With r2SCAN, we obtain for BaAl₃ in P6₃/mmc, #194 a formation energy from the elements of -0.20 eV atom⁻¹. Calculations on the (10-10) surface of W5B4C3 in P-6m2 with r2SCAN yield a γ_surf of 3.65 J/m2. With r²SCAN+rVV10, we obtain for a (0001)-oriented surface of CsLaTe₂ in R-3m, #166 a γ_surf of 0.42 J/m2. With r2SCAN, we obtain for FeCoNi₂ in Pmmn, #59 a maximum local moment m_max of 2.97 μ_B, a volume magnetization μ0M of 1.56 T, an absolute spin polarisation at the Fermi level of 41 % and a FM stabilisation energy against the most favourable competing order of 86 meV per magnetic atom. With r²SCAN+rVV10, with independent particles, we obtain for Ir2Te5 in P1 (gap: HSE06, wavelength: 365, period: 100, width: 30, height: 150) a thin-film refractive index (n) at λ = 365 nm of 3.51 and an optical constant k of the film at 365 nm of 2.86. Calculations on WBO3 in R-3c with r²SCAN+U yield a bulk elastic modulus of 197 GPa. Calculations on AlTi3Mo2N3 in P4/mmm with r2SCAN yield a magnetic moment of 0.00 μB/atom. Calculations on a (100)-oriented surface of rippite (KNbSi₂O₇) with r2SCAN yield an IP of 4.93 eV. Calculations on LaGaGeO₅ in P-1, #2 with HSE06 yield a calculated bandgap of 5.05 eV. Calculations on V2O5 in P21/c with r²SCAN+U yield a cell volume per atom of 13.4 A^3/atom. Measurements on V2O5 (Pmmn) find a volume of 12.65 Å³/atom (diffraction). Calculations on YNb₃O₆ in P6₃22, #182 with r2SCAN yield a formation energy from the elements of -3.00 eV atom⁻¹. With r²SCAN+rVV10, we obtain for Cd₂In₃Mo₂S₄ in P-3m1, #164 a magnetic moment of 0.00 μB/atom. Calculations on KGaTe₂ in I4/mcm, #140 with HSE06 yield a calculated bandgap of 1.36 eV. With r²SCAN+U, we obtain for SrThV₂O₆ in P2₁/m, #11 a D_calc of 7.11 g cm⁻³ and an E_hull (compound itself excluded from the hull) of 1 meV per atom. Calculations on Ba₃La₂Ge₂S₄ in R-3m, #166 with r²SCAN+rVV10 yield a ratio of the second-largest to the largest principal plasma energy of 1, a flat-surface solar absorptance of 65 %, a T_vis (daylight, 200 nm thick film) of 0.00 %, a −Re(ε)/Im(ε) at a wavelength of 555 nm of 0.00, a reflectance R at λ = 555 nm of 23 % and a ΔR between polarizations at 555 nm of 7 points. Calculations on rock-salt CsH in Fm-3m with r²SCAN+rVV10 yield a calculated minimum direct band gap of 2.55 eV. In the lab, it shows a band gap of 4.4 eV (at zero pressure). Calculations on In₁₆O₁₇ in Cm, #8 (temperature: 900, bands: hse06, carriers: electrons, doping: 19) with r²SCAN's bands fitted to HSE06's (with spin-orbit coupling) yield an energy gap Eg of the band structure used, at the HSE06+SOC level of 1.85 eV. Calculations on PbS5 in P21/m (temperature: 300, bands: hse06, carriers: holes, doping: 19) with AMSET (r²SCAN's bands fitted to HSE06's, with spin-orbit coupling) yield a p-type Seebeck coefficient S (10¹⁹ cm⁻³, 300 K, AMSET) of 227 μV/K, a (S²σ)_max for hole doping (AMSET, T = 300 K) of 7.1 μW/(cm K²), an AMSET best-axis power factor S²σ at optimal hole doping at 300 K of 13.2 μW/(cm K²), a p-type power factor anisotropy at 300 K (AMSET, best-axis peak over worst-axis value at the same doping) of 4.8 and a p-type zT_max at 300 K for an assumed κ_lat of 0.18. Calculations on potassium cuprate(III) in Cmcm, #63 (temperature: 300) with HSE06 yield a maximum directional lattice thermal conductivity κ_lat at T = 300 K (BTE with HSE06 force constants) of 14.77 W/(m K), a HSE06-BTE average κ_lat at 300 K with no isotope scattering of 6.54 W/(m K), a τ_4ph⁻¹/τ_tot⁻¹ for heat-carrying phonons at T = 300 K (HSE06, Boltzmann equation) of 16.6 %, a HSE06 BTE mean free path Λ50 at 50% thermal conductivity accumulation at 300 K of 8.0 nm, an a-axis lattice thermal conductivity at 300 K (BTE, HSE06) of 1.78 W/(m K) and a bb component of the lattice thermal conductivity tensor at 300 K (BTE with HSE06 force constants) of 2.79 W/(m K). Calculations on KGa₅SnP₆ in P3m1, #156 with HSE06 yield a calculated minimum direct band gap of 1.34 eV, a D_calc of 3.96 g cm⁻³ and an E_hull (compound itself excluded from the hull) of 23 meV per atom. Calculations on LuAgZn₂Te₄ in R3m, #160 with HSE06 with spin-orbit coupling where it matters, at 300 K yield an n-type DOS effective mass md* at the HSE06 level of 1.73 m_e. With Ziman's formula (on r²SCAN's electron-phonon coupling, with PBEsol's spin-orbit correction), we obtain for LaYIn2Bi4 in Pm (spin-orbit: if heavy) a phonon-limited TCR at 300 K (r2SCAN, including any SOC correction) of 0.342 % per K. With HSE06, we obtain for GdAu₃O₆ in P31m, #157 (remark: the magnetic order is undecided) a magnetic moment of 0.70 μB/atom. With HSE06, we obtain for MgGa2SiN4 in I-42m a calculated minimum direct band gap of 4.37 eV and a calculated band gap with SOC of 4.19 eV.